Calculated properties

crystal & symmetry & system & functional & remark & result & observed \\
\hline
3R-AgGaO₂ & - & Hf_Ga center, 25% Hf & WC & - & theoretical widest gap near the Fermi level 0.628 eV; theoretical gap between filled and empty levels 0.000 eV & undoped AgGaO2 (α, delafossite, R-3m): band gap 2.38 eV \\
monoclinic magnesium cadmium telluride (MgCd₂Te₃) & Cm & V_Cd⁰ center (site 1 of 4), 36-atom cell & r2SCAN meta-GGA & doubtful: the moment doesn't fit the electron count, so bands are partly filled on this k-mesh & theoretical widest gap near the Fermi level 1.673 eV; theoretical gap between filled and empty levels 0.000 eV & - \\
tetragonal silver cadmium iodide (Ag₂CdI₄) & I4̄2m & V_I⁰ center, 35-atom cell & vdW-DF2 & - & theoretical widest gap near the Fermi level 1.209 eV; theoretical gap between filled and empty levels 0.000 eV & - \\
trigonal HfTiSi₂O₈ & P3 & - & DFT (PBEsol) & - & theoretical widest gap near the Fermi level 4.275 eV; theoretical gap between filled and empty levels 4.275 eV & - \\
monoclinic Ba₂GeP₂ & P2₁/c & - & evGW0@r2SCAN & - & theoretical widest gap near the Fermi level 1.111 eV; theoretical gap between filled and empty levels 1.111 eV & - \\
monoclinic ordered AlAs₀.₇₅Sb₀.₂₅ & Cm & - & HSE06 hybrid DFT & - & theoretical widest gap near the Fermi level 1.787 eV; theoretical gap between filled and empty levels 1.787 eV & - \\
monoclinic ordered In₀.₂₅Ga₀.₇₅Sb & Pm & - & HSE06 hybrid DFT & - & theoretical widest gap near the Fermi level 0.263 eV; theoretical gap between filled and empty levels 0.263 eV & In0.25Ga0.75Sb (alloy, F-43m): band gap 0.5 eV (polycrystal, 300 K, electrical and optical) \\
powellite (CaMoO₄) & - & Zr_Ca center, 1 in 4 & r2SCAN meta-GGA & - & theoretical widest gap near the Fermi level 2.775 eV; theoretical gap between filled and empty levels 0.212 eV & undoped CaMoO4 (tetragonal scheelite, I41/a): band gap 3.79 eV (powder, UV-vis diffuse reflectance) \\
Cu2TlInS4 & I-4 & Sn substituting for Tl, 1 in 4 & HSE06 hybrid DFT & - & theoretical widest gap near the Fermi level 0.347 eV; theoretical gap between filled and empty levels 0.000 eV & - \\
Li2MnF5 & C2/c & neutral Li vacancy, 32-atom cell & DD-r2SCANH & - & theoretical widest gap near the Fermi level 6.295 eV; theoretical gap between filled and empty levels 6.295 eV; net spin moment of the cell 1 μB; largest spin moment on one atom 3.811 μB & - \\
rhombohedral CdInSbTe & R3m & Bi_Sb center, 1 in 7 & r2SCAN meta-GGA & - & theoretical widest gap near the Fermi level 0.326 eV; theoretical gap between filled and empty levels 0.326 eV & - \\
orthorhombic scandium indium aluminum nitride (Sc₃In₂AlN₆) & Pmm2 & Ti_Sc center (site 2 of 3), 1 in 12 & DFT (PBEsol) & doubtful & theoretical widest gap near the Fermi level 1.050 eV & - \\